Calculated properties

compound, symmetry, system, observed, functional, remark, result
4H(b)-TaSe2, -, -, -, LDA, -, DOS within ~0.4 eV of EF 0.538 states/eV per atom
SnSi2O6, C2, -0.75% biaxial strain in the (001) plane, -, HSE06@PBE, -, theoretical minimum vertical band gap 5.450 eV
Ag3Pd3Fe2, P4mm, with the lattice vectors of Fe2Co3Ag3, -, PBE, -, maximum atom-resolved spin moment 3.056 Bohr magnetons
Sn2Cu3Ag3, P-6m2, uniaxially strained by -1.2% along [1-100], -, r2SCAN, -, average strain perpendicular to the loading direction 0.436 %
AlBSb2, R3m, at 3 GPa, -, PBEsol, -, unit cell dimension a 3.933 Å; lattice constant c 20.13 Å; density ρ 5.197 g/cc; average distance from each atom to its closest neighbor 2.358 Å
Au, Im-3m, -, -, PBE, doubtful, average distance from each atom to its closest neighbor 2.861 Å; average Au-site bond length (8 nearest neighbors) 2.861 Å
Hf2ScKO6, Amm2, -, -, PBE, -, unit cell dimension a 8.200 Å; length of lattice vector b 5.704 Å; lattice constant c 5.986 Å; density ρ 6.370 g/cc; average distance from each atom to its closest neighbor 2.095 Å; shortest center-to-vertex distance in the K coordination polyhedron 2.853 Å
PbAs2S4, Pnma, -0.75% uniaxial strain along [001], unstrained PbAs2S4 (Pnma): volume 23.16 Å³/atom (diffraction), PBE, -, cell volume per atom 23.6 A^3/atom
AgLiH2, Pmn21, -, -, SevenNet-0 (machine-learned potential), -, lowest zone-centre optic mode frequency (negative when imaginary) -39.04 cm⁻¹
AlNb2N3, C2/m, -, -, PET-MAD-S 1.6 (machine-learned potential), without LO-TO splitting, maximum zone-center phonon frequency (no LO-TO splitting) 701 cm⁻¹
PbSe, -, "2D form, +0.5% in-plane uniaxial strain perpendicular to the shortest lattice vector", -, rVV10, -, strain energy per atom 0.102 meV/atom; uniaxial membrane stress (negative in compression) 0.168 N/m
Co2Rh, C2/m, -, -, PET-OMat-S (machine-learned potential), -, heat of formation 0.06 eV/atom
ordered In0.5Al0.5Sb, P-4m2, ε_biax = +1% in the (001) plane, -, PBEsol, -, strain energy per atom 1.310 meV/atom; mean in-plane stress (negative in compression) 0.656 GPa
AlGa5Sb6, P31m, -, -, PBEsol, -, density ρ 5.364 g/cc; average distance from each atom to its closest neighbor 2.642 Å; unit cell dimension a 7.462 Å; lattice constant c 7.102 Å; average Sb-site bond length (4 nearest neighbors) 2.647 Å
ordered Al0.6Ga0.4P0.8As0.2, R3m, -, -, PBE+D3(BJ), -, reciprocal of the direction-averaged inverse hole effective mass 0.257 mₑ
AgLiC12, P6/mmm, -, -, PBE, doubtful, lattice constant c 11.62 Å; average Ag-site bond length (18 nearest neighbors) 4.198 Å
LaAlO3, I4/mcm, +3% shear strain between [110] and [001], -, r2SCAN, doubtful, reciprocal of the direction-averaged inverse hole effective mass 1.049 mₑ
AlN, F-43m, -, -, PBEsol, doubtful: it includes the strain energy of another functional's geometry, total energy per atom referenced to the wurtzite (B4) structure 22.30 meV/atom
BaSrZr2O6, Amm2, -0.5% uniaxial strain along [001], -, r2SCAN, -, theoretical band gap 3.91 eV
B1 RbBr, -, -, volume 40.65 Å³/atom (diffraction), r2SCAN, -, cell volume per atom 41.5 A^3/atom
Zn2SO, Cm, +4.5% shear strain between [001] and [100], -, PBEsol, -, me* 0.16 mₑ
Al2GaN3, P63mc, -, -, PBEsol, -, heat of formation -1.17 eV/atom
Ga3TeSeS, -, "2D form, under an in-plane biaxial strain of +1.5%", -, PBE0@PBE, -, E_vac − E_CBM 3.50 eV
InAlO3, R-3, -, -, mBJ, -, me* 0.37 mₑ